Simulation summary

Formula & Space group & Case & measured & Method & Remark & Result \\
\hline
titanium bismuth sulfide (TiBiS$_{2}$) & P$\bar{6}$m2 & strained +5.4% in shear between [11$\bar{2}$0] and [0001] & - & DFT (LDA) & - & theoretical band gap 0.00 eV \\
ZrGeO4 & Cmmm & -0.75% biaxial strain in the (001) plane & unstrained ZrGeO4 (I41/a): highest zone-centre phonon 802 cm⁻¹ (powder, Raman spectroscopy) & DFT-PBEsol & without LO-TO splitting & top optical phonon 795 cm⁻¹ \\
iridium tungsten oxide (IrW$_{3}$O$_{8}$) & Immm & - & - & DFT-r2SCAN & - & mean distance from W to its 6 nearest neighbours 2.006 Å \\
CaPd$_{2}$PSi & I4mm & in the unit cell of CaPd$_{2}$PAs & - & HISS & - & density of states within about 0.2 eV of the Fermi level 0.306 states/eV per atom \\
intermetallic ScAu$_{2}$Zn & P4/mmm & - & - & DFT-HSE06 & - & theoretical band gap 0.00 eV \\
molybdenum aluminum antimonide (MoAlSb) & I4mm & - & - & DFT-PBEsol & - & resistivity times mean free path, ρλ (in the basal plane) 80.90 10⁻¹⁶ Ω m²; resistivity times mean free path, ρλ (along c) 62.05 10⁻¹⁶ Ω m²; Poisson's ratio (Hill average) 0.186; longitudinal speed of sound in a polycrystal 6.317 km/s; transverse speed of sound in a polycrystal 3.922 km/s; elastic Debye temperature 502.3 K \\
LuGeTe$_{3}$ & P$\bar{3}$1m & - & - & r2SCAN+D3(BJ) & - & hole mass (harmonic mean over directions) 0.279 m_e \\
B$_{7}$NAs$_{6}$ & I$\bar{4}$m2 & - & - & mTASK & - & mean electron mass 0.30 electron masses \\
ordered Ba$_{0.375}$Sr$_{0.625}$Si$_{2}$ & Pm & - & - & PET-OMAD-S (machine-learned potential) & - & volume 25.9 Å³ per atom \\
cesium indium zirconium fluoride (CsInZrF$_{6}$) & C2 & - & - & DFT-PBEsol & without LO-TO splitting & top optical phonon 554 cm⁻¹ \\
GaBAs$_{2}$ & P3m1 & (0001) in-plane biaxial strain of +1.2% & - & SCAN & - & energy relative to the unstrained cell 3.526 meV/atom; mean in-plane stress, positive in tension 2.579 GPa \\
GaInAsSb & Pmm2 & - & - & DFT-PBEsol & - & bulk modulus 53 GPa \\
L12 VPd$_{3}$ & - & (111) in-plane biaxial strain of +1.6% & - & DFT-r2SCAN & not the ground state & lowest optical phonon at the zone centre (negative if imaginary) 119.9 cm⁻¹ \\
Al$_{3}$PSb$_{2}$ & Imm2 & - & - & DFT-r2SCAN & - & lowest optical phonon at the zone centre (negative if imaginary) 71.58 cm⁻¹; mean lattice thermal conductivity at 300 K 37.94 W/(m K); mean lattice thermal conductivity at 300 K with a single isotope of each element 38.97 W/(m K) \\
intermetallic LaLu$_{2}$Zn & P4mm & - & - & DFT-PBEsol & - & resistivity times mean free path, ρλ (mean over directions) 16.69 10⁻¹⁶ Ω m²; resistivity times mean free path, ρλ (in the basal plane) 14.04 10⁻¹⁶ Ω m²; resistivity times mean free path, ρλ (along c) 26.83 10⁻¹⁶ Ω m²; Poisson's ratio (Hill average) 0.249; longitudinal speed of sound in a polycrystal 3.152 km/s; transverse speed of sound in a polycrystal 1.821 km/s \\
TlGaPBi & Cc & - & - & r2SCAN+D3(BJ) & - & energy of formation 0.01 eV per atom \\